First-principles data

Crystal	Symmetry	Case	Functional	Remark	Result	experiment
Cs2SnCl4I2	I4/mmm, No. 139	-	rVV10	doubtful: it includes the strain energy of another functional's geometry	energy of formation -1.57 eV per atom	-
ordered Sr0.5Ca0.5AgZnSi2	C222, No. 21	-	mBEEF	-	density of states within about 0.2 eV of the Fermi level 0.220 states/eV per atom	-
YMn2Ga2C	P4/mmm	-3% uniaxial strain along [100], other dimensions held	PBEsol	-	density of states within about 0.2 eV of the Fermi level 0.541 states/eV per atom; spin polarisation near the Fermi level -17.30 %; largest spin moment on one atom 0.974 μB; energy relative to the unstrained cell 15.21 meV/atom; uniaxial stress, positive in tension -12.42 GPa	-
Ta2IrAl3	P6_3/mmc, No. 194	-	r²SCAN	-	volume 15.2 Å³ per atom	-
ordered CdS0.4Se0.4Te0.2	Imm2, No. 44	-	r²SCAN	-	lowest optical phonon at the zone centre (negative if imaginary) 30.14 cm⁻¹; mean lattice thermal conductivity at 300 K 4.226 W/(m K); mean lattice thermal conductivity at 300 K with a single isotope of each element 4.291 W/(m K)	-
Nb3B2	P4/mbm, No. 127	at the lattice parameters of V3B2	AM05	-	density of states within about 0.2 eV of the Fermi level 0.222 states/eV per atom	-
ordered Ge0.25Si0.75O2	C2/m, No. 12	at the lattice parameters of SnSi3O8	HLE17	-	calculated band gap 3.13 eV	-
SrGa2O4	Pnma	-	PBEsol	-	volume 11.0 Å³ per atom	SrGa2O4 (P21/c): volume = 14.42 Å³/atom (diffraction)
Tl2VF6	Fm-3m, No. 225	uniaxially strained by +1.6% along [111], zero transverse strain	PBEsol	doubtful: the average over energy may be far from the value at the Fermi level itself, and can even change the other way	density of states within about 0.2 eV of the Fermi level 0.873 states/eV per atom	-
RbHgBiBr3Cl3	P1	-	r²SCAN+D4	doubtful: it includes the strain energy of another functional's geometry	energy of formation -1.25 eV per atom	-
CuAgHgSnSe4	I-4	-	SG4	-	energy of formation -0.22 eV per atom	-
W5Pt	Cmmm	-	r²SCAN	-	elastic Debye temperature 292.4 K	-
YAu5	P6/mmm	-	PBEsol	-	bulk modulus 141 GPa	-
La2InTe	P4/mmm, No. 123	-	HISS	-	density of states within about 0.2 eV of the Fermi level 0.715 states/eV per atom; mean Fermi velocity 3.833 10⁵ m/s; elastic constant C11 63.58 GPa; elastic constant C12 74.80 GPa; elastic constant C13 12.66 GPa; elastic constant C33 125.0 GPa	-
ordered Mo0.5W1.5IrNi	Fmm2, No. 42	-	LDA	-	density of states within about 0.4 eV of the Fermi level 0.713 states/eV per atom	-
Ba2AuBi	Fm-3m, No. 225	-	vdW-DF2	-	energy of formation -1.09 eV per atom	-